Computed values

HSE06@PBE predicts that ordered GaSe₀.₅S₀.₅ (P-6m2) (ε_biax = -1.5% in the (0001) plane) has a calculated bandgap energy of 2.05 eV.
DFT (PBE) gives Pb₃STe₂ (I4/mmm) (ε_biax = -1.6% in the (001) plane) a calculated bandgap energy of 0.23 eV.
DFT (PBEsol) predicts that ordered Sn₀.₂Si₀.₃Ge₀.₅ (Imm2) (ε_biax = -1% in the (001) plane) has a calculated bandgap energy of 0.00 eV.
HSE06 hybrid DFT gives a 2D form of WSeTe a calculated bandgap energy of 1.94 eV.
DFT (PBEsol) predicts that TaReSe₃Te (P3m1) has a calculated bandgap energy of 0.00 eV.
Measurements on unstrained BeO (wurtzite, P63mc) find a band gap of 10.6 eV. HSE06 hybrid DFT predicts that bromellite (beryllium oxide) (ε_biax = +1.6% in the (10-10) plane) has a calculated bandgap energy of 9.17 eV.
DFT (PBEsol) predicts that ordered PbGe₀.₅Si₀.₅O₄ (Pmmm) has a calculated bandgap energy of 0.00 eV.
DFT (PBEsol) predicts that Na₃SbTe₄ (Pm-3m) has a calculated bandgap energy of 0.00 eV.
HSE06 hybrid DFT predicts that Mg₃Ti₂O₇ (Cmc2₁) (ε_biax = +2.4% in the (001) plane) has a calculated bandgap energy of 4.41 eV.
r2SCAN meta-GGA gives LaZn₃Si₂ (P6/mmm) (initialized in the P63/m phase) a calculated bandgap energy of 0.00 eV.
WC predicts that Mg₂HgSeTe₂ (P3m1) has a calculated bandgap energy of 0.81 eV.
DFT (PBE) predicts that CuNi₂AgAl₄ (P4/mmm) has a calculated bandgap energy of 0.00 eV.
DFT-LDA predicts that Ge₈SiC (Imm2) has a calculated bandgap energy of 0.00 eV.
When RbI (rocksalt, Fm-3m) is measured, the band gap is 6.1 eV. HSEsol gives CsCl-type RbI (Pm-3m) a calculated bandgap energy of 4.20 eV.
r2SCAN+rVV10 predicts that Ru₅Rh (P-3m1) has a calculated bandgap energy of 0.00 eV.
TPSS gives BaC₂ (barium carbide) (P6/mmm) a calculated bandgap energy of 0.00 eV.
PBE0@PBE predicts that Ruddlesden-Popper barium orthostannate (ε_biax = -3% in the (110) plane) has a calculated bandgap energy of 5.40 eV.
HSE06 hybrid DFT predicts that Sr2ZrVO6 (P4/mmm) (+1.5% biaxial strain in the (001) plane) has a calculated bandgap energy of 0.00 eV.
DFT-LDA predicts that MnCl₂ (manganese chloride) (C2/m) (sheared by +3% between the [010] and [100] axes) has a calculated bandgap energy of 1.40 eV.
DFT (PBE) predicts that Ag₅CuIn₂ (Pmm2) (under uniaxial strain of +1% in the [010] direction) has a calculated bandgap energy of 0.00 eV.
Experimentally, LaAlO3 (perovskite, R-3c) has a band gap of 5.6 eV. DFT (PBEsol) gives cubic LaAlO3 (Pm-3m) a calculated bandgap energy of 3.37 eV.
Measurements on unstrained ZrAl (Cmcm) find a band gap of 0 eV (metallic, no gap). r2SCAN meta-GGA predicts that ZrAl (P4/mmm) (under uniaxial strain of +1.6% in the [001] direction) has a calculated bandgap energy of 0.00 eV.
rev-vdW-DF2 predicts that cubic perovskite CaMoO₃ (Pm-3m) (at a pressure of 2 GPa) has a calculated bandgap energy of 0.00 eV.
DFT (PBEsol) gives ordered Sr₃Sn₀.₅Ge₀.₅O (Pmma) (ordered, space group Pmma, 33% unlike pairs) a calculated bandgap energy of 0.00 eV.